{"formula": "Cs₂PbSn", "sg": "Pmmn, No. 59", "xc": "r2SCAN+rVV10", "E_form [eV per atom]": -0.4}
{"formula": "Sr2CrF6", "sg": "Immm", "xc": "r2SCAN+U", "maximum atomic magnetic moment μ_max [μB]": 3.32, "saturation magnetization [T]": 0.00, "energy change from FM to the most stable non-FM ordering [meV per magnetic atom]": -2}
{"formula": "Mn2Nb2O9", "sg": "C2/m", "xc": "derived from a Pourbaix diagram (r2SCAN+U, with tabulated energies of ions and oxides)", "maximum aqueous decomposition free energy per manganese atom between 1.23 and 1.8 V at pH 0 [eV]": 1.02}
{"formula": "CdILaS₂", "sg": "R3̄m, No. 166", "xc": "r2SCAN+rVV10", "magnetic moment [μ_B/atom]": 0.0}
{"formula": "MgZn3Te4", "sg": "Pmn21", "xc": "r2SCAN+rVV10", "E_form [eV per atom]": -0.6}
{"formula": "alpha-BiO₆Pb₂V", "xc": "r2SCAN+rVV10", "density ρ [g cm⁻³]": 7.99, "decomposition energy (negative if stable) [meV atom⁻¹]": -1, "E_coh per atom [eV per atom]": 4.92}
{"formula": "BrInO", "sg": "Pmmn, No. 59", "xc": "HSE", "theoretical band gap [eV]": 3.2}
{"formula": "CaPt₂Si", "sg": "R3̄m, No. 166", "xc": "r²SCAN", "volume per atom [Å^3/atom]": 20}
{"formula": "CuGeLiNi", "sg": "F4̄3m, No. 216", "xc": "r²SCAN", "B_0 [GPa]": 125}
{"formula": "BBa₂NO₆", "sg": "Pmn2₁, No. 31", "xc": "r²SCAN", "density ρ [g cm⁻³]": 4.22, "decomposition energy (negative if stable) [meV atom⁻¹]": 48, "E_coh per atom [eV per atom]": 5.36}
{"formula": "Co₂MnSb₂Ta", "sg": "I4̄2d, No. 122", "xc": "GGA-PBE", "density ρ [g cm⁻³]": 9.53, "decomposition energy (negative if stable) [meV atom⁻¹]": 0, "E_coh per atom [eV per atom]": 4.79, "DOS at E_F [per eV per atom]": 0.41}
{"formula": "F₃I", "sg": "Pnma, No. 62", "xc": "r2SCAN+D4", "density ρ [g cm⁻³]": 4.29, "decomposition energy (negative if stable) [meV atom⁻¹]": 122}
{"formula": "Mg₃Pb₃TlTm", "sg": "R3̄m, No. 166", "xc": "r²SCAN", "E_form [eV per atom]": -0.2}
{"formula": "I₂S₂Sr₃", "sg": "R3̄m, No. 166", "xc": "r2SCAN+rVV10", "magnetic moment [μ_B/atom]": 0.0}
{"formula": "ordered Ba₁.₅Sr₀.₅SnO₄", "sg": "Amm2, No. 38", "xc": "r²SCAN", "E_form [eV per atom]": -2.6}
{"formula": "Cl₄W", "sg": "C2/m, No. 12", "xc": "HSEsol", "E_form [eV per atom]": -0.9, "experimental value": "formation enthalpy -443 kJ/mol (298 K)"}